DFT results

Measurements on SrTiO3 (Pm-3m) find an electron mass of 1.5 mₑ (a cyclotron mass, at a low temperature, by quantum oscillations, on electron-doped single crystals).
Q: What does r2SCAN give for SrTiO3 (Amm2) (remark: doubtful)?
A: The mean electron effective mass is 0.61 electron masses.

Q: What does optB88-vdW give for the strontium rhodium oxide SrRhO (#131) (remark: doubtful: it includes the strain energy of another functional's geometry)?
A: The formation energy is -1.54 eV per atom.

Task: estimate the SCAN result for the potassium indium sulfide KInS2 (#5).
Answer: computed band gap 2.77 eV

Q: What does HSE06 give for the scandium hafnium phosphide ScHf2P (#63)?
A: The formation energy is -0.84 eV per atom.

Task: estimate the SevenNet-l3i5 (machine-learned potential) result for intermetallic ZrMnZn3Hg (#160).
Answer: bulk modulus 88 GPa

Q: What does r2SCAN give for the cesium calcium magnesium antimonide Cs2CaMgSb2 (#115)?
A: The hole mass (harmonic mean over directions) is 0.881 m_e, the shear modulus (Hill average) is 10.35 GPa, the Young's modulus (Hill average) is 26.34 GPa, the elastic constant C11 is 40.87 GPa, the elastic constant C12 is 9.30 GPa and the elastic constant C13 is 11.95 GPa.

Task: estimate the PBEsol result for intermetallic MoCoRhGa (#123) (periodic 2/2 multilayer).
Answer: computed band gap 0.00 eV

Q: What does PBEsol give for BiSbTe2Se2 (#8) (periodic 1/1 multilayer)?
A: The computed band gap is 0.30 eV.

Task: estimate the r2SCAN-L result for the chromium molybdenum phosphide CrMoP2 (#187) (periodic 4/4 multilayer).
Answer: volume 13.5 Å³ per atom

Q: What does r2SCAN+rVV10 give for intermetallic Nb3Rh (#223)?
A: The density of states within about 0.4 eV of the Fermi level is 0.817 states/eV per atom.

Task: estimate the PBEsol result for Zr2Co2Pd (Immm).
Answer: volume 15.5 Å³ per atom

Q: What does r2SCAN give for Ti2Cu5Ni5 (Pmma) (2 + 2 superlattice)?
A: The formation energy is -0.16 eV per atom.

Task: estimate the revM06 result for the calcium bismuth oxide CaBi2O4 (#12).
Answer: onset of strong absorption (10 per μm) 5.492 eV, reflectance at 589 nm 12.96 %, refractive index at 589 nm 2.125, extinction coefficient at 589 nm 0.000, refractive index at 193 nm 3.091 and extinction coefficient at 193 nm 0.674

Measurements on TiS2 (1T, P-3m1) find a band gap of 0.17 eV.
Task: estimate the LDA result for titanium disulfide (#194).
Answer: computed band gap 0.00 eV

Experimentally, Ta3Au (Pm-3n) has a volume of 17.78 Å³/atom (diffraction).
Q: What does HISS give for A15 Ta3Au (Pm-3n)?
A: The volume is 17.7 Å³ per atom.

Task: estimate the r2SCAN result for CaMgGeSiN4 (P1) (2 + 2 superlattice).
Answer: hole mass (harmonic mean over directions) 1.520 m_e

Q: What does r2SCAN give for ordered SrMg0.5Zn0.5PF (#11) (periodic 2/2 multilayer)?
A: The volume is 19.0 Å³ per atom.

Task: estimate the PBEsol result for the potassium silver bromide KAgBr2 (#47) (periodic 3/3 multilayer).
Answer: formation energy -1.07 eV per atom

Q: What does LAK give for Fe3Co3Ni2 (P2/m) (1 + 1 superlattice) (remark: doubtful: it includes the strain energy of another functional's geometry)?
A: The formation energy is 0.04 eV per atom.

Task: estimate the Stillinger-Weber (force field) result for ZnCd5SeSTe4 (#156) (periodic 2/2 multilayer).
Answer: volume 30.3 Å³ per atom

Q: What does SG4 give for the hafnium tantalum tungsten silicide Hf2TaWSi2 (#31) (periodic 2/2 multilayer)?
A: The volume is 16.7 Å³ per atom.

Task: estimate the PBEsol result for ordered Zr0.5Ti0.5Ir2Cu (#123) (periodic 2/2 multilayer) (remark: doubtful: the average over energy may be far from the value at the Fermi level itself, and can even change the other way).
Answer: density of states within about 0.4 eV of the Fermi level 0.714 states/eV per atom

Task: estimate the HSE06+BSE result for the titanium tin oxide TiSnO4 (#13) (periodic 1/1 multilayer).
Answer: binding energy of the lowest direct exciton 0.722 eV, energy of the lowest bright exciton 3.960 eV, onset of strong absorption (10 per μm) 3.820 eV, reflectance at 589 nm 16.04 % and refractive index at 589 nm 2.336

Task: estimate the r2SCAN result for intermetallic Zr2TaAu (#123).
Answer: density 11.61 g/cm³, mean distance to the nearest neighbour 2.955 Å, lattice constant a 3.407 Å, lattice constant c 6.907 Å and mean distance from Ta to its 8 nearest neighbours 2.947 Å

In experiments on NiB (Cmcm), the formation enthalpy is -46.4 kJ/mol (orthorhombic, 298 K).
Task: estimate the HSE06 result for CrB-type nickel monoboride.
Answer: formation energy -0.24 eV per atom

Task: estimate the OFR2 result for VCrW6 (Pmmn) (2 + 2 superlattice).
Answer: computed band gap 0.00 eV

Q: What does r2SCAN+D4 give for Sr2AlInBi4 (Pmma) (2 + 2 superlattice) (remark: doubtful: the k-mesh, or the interpolation on it, may be too coarse)?
A: The density of states within about 0.4 eV of the Fermi level is 0.424 states/eV per atom.

Task: estimate the MS-PBEl result for Al6N3P2As (#6).
Answer: density of states within about 0.4 eV of the Fermi level 0.033 states/eV per atom

Q: What does r2SCAN give for the yttrium lutetium niobium oxide YLuNb2O8 (#2) (periodic 2/2 multilayer) (remark: doubtful)?
A: The mean electron effective mass is 1.71 electron masses.

Task: estimate the optB88-vdW result for B2 MoW (Pm-3m) (1 + 1 superlattice).
Answer: bulk modulus 283 GPa

Task: estimate the r2SCAN result for an isolated sheet of CaMgSbI (bilayer, one layer rotated by 180°, I directly above I).
Answer: electron affinity 3.55 eV

Task: estimate the PBEsol result for LaCoSiP (#129).
Answer: lattice constant a 4.056 Å, lattice constant c 8.853 Å, density 5.858 g/cm³, mean distance to the nearest neighbour 2.424 Å and mean distance from Si to its 5 nearest neighbours 2.264 Å